formula  symmetry  case  functional  V/N [A^3/atom]  measured
AlGa<sub>2</sub>InAs<sub>4</sub>  P3m1  -  DFT (PBEsol)  24.0  -
TiRhAs  F-43m  +1% uniaxial strain along [111]  SCAN+rVV10  16.5  unstrained TiRhAs (Pnma): volume 14.88 Å³/atom (diffraction)
AgCuAu<sub>2</sub>Sc<sub>2</sub>  I4/mmm  -  N12  17.3  -
Cs2PbGeBr6  R-3  at 3 GPa  DFT (r2SCAN)  33.9  -
SrCd2O3  P-3m1  -  DFT (r2SCAN)  14.3  -
C15 Co<sub>2</sub>Ti  Fd-3m  -  MS-PBEl  11.9  volume 12.55 Å³/atom (diffraction)
Mg2Pd3Sb  P-3m1  -1.2% biaxial strain in the (0001) plane  vdW-DF  17.8  -
FePtIrTi  Pmmm  -  PET-OMat-S (machine-learned potential)  14.1  -
BaS3  Aea2  -  PBEsol+D3  26.6  BaS3 (P21212): volume 24.16 Å³/atom (diffraction)
AlInSc<sub>2</sub>N<sub>4</sub>  Pm  +1% biaxial strain in the (010) plane  DFT (r2SCAN)  13.7  -
Al<sub>2</sub>Ga<sub>3</sub>P<sub>3</sub>As<sub>2</sub>  Imm2  -  GFN1-xTB (tight binding)  22.4  -
Al<sub>2</sub>HfSc<sub>3</sub>C<sub>2</sub>  P3m1  -  DFT (LDA)  16.5  -
wurtsalt ZnZrN2  P3m1  at 10 GPa  WC  11.5  -
Mg<sub>2</sub>Au<sub>2</sub>Y  I4/mmm  -  DFT (r2SCAN)  21.3  -
ThSrF<sub>6</sub>  Fm-3m  -  r2SCAN+SOC  25.2  -
HP3-silicon disulfide  -  -0.8% biaxial strain in the (100) plane  DFT (r2SCAN)  22.0  unstrained SiS2 (I-42d): volume 21.34 Å³/atom (diffraction)